Calculated properties

## orthorhombic SnHgSe<sub>3</sub> (C222)
HSE06 results
theoretical VBM–CBM gap: 1.12 eV

## CuB3P2S2 (P-4m2), (114) surface
r2SCAN results
surface energy γ: 1.02 J/m²

## 2H-tungsten(IV) selenide (P6<sub>3</sub>/mmc)
HSE06 results
theoretical VBM–CBM gap: 1.53 eV
lab value: band gap = 1.25 eV (an indirect gap, at an unstated temperature)

## KNiIr2S6 (P-31m)
Meep, on r²SCAN results
WGP ER (λ = 193 nm): 26.5 dB
193 nm transmittance as a wire-grid polarizer: 29 %

## cubic calcium polonide (Fm-3m), carriers: holes
full matrix elements in PBEsol, on HSE06's bands results
hole mobility calculated with full matrix elements: 140 cm²/Vs

## Sc3SiSe2 (Immm), (001) surface
r2SCAN results
surface energy γ: 0.67 J/m²

## monoclinic CuCON<sub>2</sub>BF<sub>4</sub> (Cm), (010) surface plane
r²SCAN+U+rVV10 results
remark: perhaps lowered by a distortion
surface energy γ: 0.21 J/m²

## trigonal SrI<sub>2</sub>·6H<sub>2</sub>O (P321)
r²SCAN+rVV10 results
ρ: 2.83 g/cm3
ΔE vs. competing phases: -12 meV/atom
E<sub>coh</sub> per atom: 3.60 eV per atom
lab value: density = 2.67 g/cm³ (hexagonal, single crystal)